Computed values

Experiment gives Si0.5Ge0.5 (alloy, amorphous) an optical gap of 1.45 eV (film, hydrogenated a-Si,Ge:H, about 50 at.% Ge, glow discharge, Tauc plot).
Q: What does HSE06@PBE give for ordered Si0.5Ge0.5(0001) (P-6m2) (6.5 Å film, hydrogen-capped)?
A: The calculated band gap is 1.68 eV.

Experiment gives the (110) surface of Ta (Im-3m) a work function of 4.74 eV (single crystal, (110) face, value recommended in a review of measurements).
Q: What does LDA give for bcc Ta(110) (7.0 Å film)?
A: The work function is 4.98 eV.

Task: estimate the LDA result for Cd_{In} in ordered In0.25Ga0.75Te (P3m1) (1 in 4) (remark: doubtful: it includes the strain energy of another functional's geometry).
Answer: substitution energy 0.58 eV

Q: What does PBEsol give for the (010) surface of Sc2TiSiO7 (Cm) (4.3 Å film)?
A: The calculated band gap is 3.21 eV.

Q: What does r2SCAN give for IrCoCdSi(110) (P4mm) (6.0 Å film) (remark: doubtful: it includes the strain energy of another functional's geometry)?
A: The surface energy is 1.68 J/m2.

Q: What does PET-OMat-S (machine-learned potential) give for Co2NiPt2CuAl6 (Pmm2)?
A: The shear modulus (Hill average) is 64.37 GPa, the Young's modulus (Hill average) is 170.4 GPa, the highest zone-centre vibration of the computed cell is 355.2 cm⁻¹ and the energy of mixing from Co2Ni3CuAl6 and Co2Pt3CuAl6 in the Pmm2 structure is 1.883 meV/atom.

In experiments on InAs (wurtzite, P63mc), the band gap is 0.44 eV (nanostructure, 300 K, polarized photocurrent spectroscopy).
Task: estimate the PBE0+D3(BJ) result for 2H-InAs.
Answer: calculated band gap 1.11 eV

Task: estimate the PET-OMat-S (machine-learned potential) result for the (10-10) surface of YSc2N3 (P-3m1) (5.7 Å film).
Answer: surface energy 2.65 J/m2

Task: estimate the PBEsol result for V_{B}^0 in Sc2BC2 (I4/mmm) (under -0.75% of biaxial strain in the (001) plane, 25-atom cell, from the pure elements).
Answer: formation energy 3.86 eV

Experiment gives Ti0.5Zr0.5O2 (orthorhombic, Pbcn) a density of 5.15 g/cm³ (theoretical density from unit cell).
Task: estimate the PBEsol result for ordered Ti0.5Zr0.5O2 (I41/a).
Answer: lattice constant a 4.949 Å, lattice constant c 10.41 Å, density 5.288 g/cm³, mean distance to the nearest neighbour 1.895 Å and mean distance from Zr to its 8 nearest neighbours 2.195 Å

Q: What does PBEsol give for Sn_{Te}^0 in rock-salt SnTe (Fm-3m) (32-atom cell)?
A: The mean outward shift of the defect site's first shell of neighbours is -0.088 Å and the largest shift of a host atom is 0.088 Å.

Q: What does PBEsol give for Fe_{Ge}^0 in Cu2FeGeS4 (I-42m) (32-atom cell, from the pure elements) (remark: not the ground state; doubtful: it includes the strain energy of another functional's geometry)?
A: The formation energy is 0.89 eV.

Task: estimate the SevenNet-0 (machine-learned potential) result for Fe2Pt3Ni (P2/m).
Answer: volume 13.7 Å³/atom

Q: What does PBE+rVV10L give for Nb3Mo4(001) (C2/m) (21.3 Å film)?
A: The density of states within about 0.2 eV of the Fermi level is 0.732 states/eV per atom.

Task: estimate the PBE result for VTiTaC3(110) (I4mm) (6.5 Å film) (remark: doubtful: it includes the strain energy of another functional's geometry).
Answer: surface energy 1.41 J/m2

Q: What does PBEsol give for S substituting for N in NaLiAsPN4 (I-4) (1 in 16) (remark: doubtful)?
A: The net spin moment of the cell is 0.500 μB and the largest spin moment on one atom is 0.076 μB.

Task: estimate the optB88-vdW result for a sheet of ordered GaSe0.5S0.5 (R3m) (2 layers) (remark: doubtful).
Answer: electron affinity 4.53 eV

Task: estimate the HSE06 result for O_{F} (1-fold site) in a sheet of VF4 (12.5% O).
Answer: electron affinity 6.97 eV

Task: estimate the PBEsol result for LuInScAlO6 (R3).
Answer: calculated band gap 3.50 eV

Q: What does r2SCAN+rVV10 give for a sheet of PdTiMoSe6 (Cm) (1 layer) (remark: doubtful)?
A: The density of states within about 0.2 eV of the Fermi level is 0.174 states/eV per atom.

Task: estimate the revPBE result for Bi substituting for Sb (5-fold site) in SrCu2Sb2 (P4/nmm) (25% Bi).
Answer: density of states within about 0.4 eV of the Fermi level 0.318 states/eV per atom

Q: What does LDA give for Ni2Cu(11-20) (P-3m1) (5.0 Å film)?
A: The work function is 4.39 eV.

Q: What does PBE give for a (001) film of MnP (about 9 Å thick, with Sb for the outermost P)?
A: The mean distance to the nearest neighbour is 2.348 Å, the height between the outermost atoms is 9.249 Å and the distance from a replaced site to the nearest atom of the rest of the film is 2.734 Å.

When ZnSe (F-43m) is measured, the electron affinity is 3.9 eV.
Task: estimate the PBEsol result for wurtzite ZnSe(10-10) (P63mc) (6.9 Å film).
Answer: electron affinity 3.82 eV